First-principles data

K2VCS (P-6m2) by PBE -> formation energy per atom 0.18 eV/atom
RuCoNi2Si8 (No. 65), (001) in-plane biaxial strain of +0.75% by GFN1-xTB (tight binding) -> energy difference ΔE with respect to the unstrained lattice 0.666 meV/atom, mean biaxial stress (tension positive) 0.915 GPa
La2O2Te (lanthanum oxytelluride) (No. 139) by SevenNet-l3i5+D3(BJ) (machine-learned potential) -> atomic volume 21.7 Å³/atom; vs measured: volume = 22.13 Å³/atom (diffraction)
Sn7ZnO8 (No. 8) by HSE06@PBE -> calculated E_g 1.18 eV
Lu2CoTiO6 (No. 225) by PET-OMat-S (machine-learned potential) -> lowest zone-center optical phonon frequency (negative if imaginary) -352.2 cm⁻¹
8H-zinc sulfide, uniaxial strain ε = -1% along [0001] by SevenNet-l3i5 (machine-learned potential) -> energy difference ΔE with respect to the unstrained lattice 0.665 meV/atom, uniaxial stress (+ tensile, − compressive) -1.049 GPa
CuSn4 (No. 68), (010) in-plane biaxial strain of +3% by PBEsol -> a 6.478 Å, unit-cell parameter c 6.468 Å
ordered In0.5Ga0.5O (No. 99) by rev-vdW-DF2 -> formation energy per atom -1.15 eV/atom